Simulation summary

With DFT (PBEsol), we obtain for a slab cut parallel to the (110) plane of ErPd₂Sn (≈9 Å thick, Er → Y substitution at the outermost Er sites) a work function of 3.40 eV. With HSE06 hybrid DFT, we obtain for a substitutional Fe impurity at the Ni site (site 1 of 3) in Y₄RhNi₃ (Pmm2, no. 25) (1 in every 12 substituted) a density of states within about 0.4 eV of the Fermi level of 0.553 states/eV per atom, a spin polarisation near the Fermi level of -2.61 %, a net spin moment of the cell of 2.378 μB and a largest spin moment on one atom of 2.990 μB. Experimentally, bulk Cu2GeS3 (Cc) has a band gap of 1.59 eV (exciton photoluminescence). Calculations on the (010) surface of Cu2GeS3 (Imm2) (11.0 Å film) with HSE06 hybrid DFT yield a theoretical band gap of 0.75 eV. With r2SCAN meta-GGA, we obtain for a (100)-oriented Ga₄NPAs₂ surface (I4̄2m, no. 121) (5.3 Å thick) a mean distance to the nearest neighbour of 2.143 Å, a distance between the film's outermost nuclei of 4.806 Å and a shortest distance between two atoms of 1.945 Å. Calculations on neutral interstitial O in Sc₈C₃Se₃O (R3̄m, no. 166) (30-atom cell, μi = μi(pure element)) with DFT (PBEsol) yield a defect formation energy of -5.53 eV. Calculations on V₂CS (R3̄m, no. 166) with SG4 (remark: doubtful: it includes the strain energy of another functional's geometry) yield an energy of formation of -0.78 eV per atom. Calculations on a (010)-oriented Rb₂HOBr surface (P2₁/m, no. 11) (8.8 Å thick) with DFT (PBEsol) yield an ionization potential of 4.64 eV. Calculations on a substitutional As impurity at the Se site (site 2 of 2) in NbSe₂ (niobium(IV) selenide) (Cm, no. 8) (1 in every 24 substituted) with GFN1-xTB (tight binding) (remark: doubtful: the cells may differ in a second way, such as a distortion that only some of them made, so their differences needn't come from the stated change) yield a density of states within about 0.4 eV of the Fermi level of 1.102 states/eV per atom. Calculations on a (111)-oriented Ti₆Ga₂C surface (Fm3̄m, no. 225) (14.0 Å thick) with r2SCAN meta-GGA yield a density of states within about 0.2 eV of the Fermi level of 0.784 states/eV per atom and a largest spin moment on one atom of 0.846 μB. Experimentally, Ag2GeS3 (Cmc21) has a formation enthalpy of -198 kJ/mol (298 K, EMF). With DFT (PBEsol), we obtain for Ag₂GeS₃ (Cmc2₁, no. 36) an energy of formation of -0.23 eV per atom. With r2SCAN+rVV10, we obtain for a neutral Ca interstitial in CaAu6Ge2 (P4/mmm) (36-atom cell, from the pure elements) a defect formation energy of 0.01 eV. With DFT (PBEsol), we obtain for Pt₃Ag₂ (I4/mmm, no. 139) a volume of 15.6 Å³ per atom.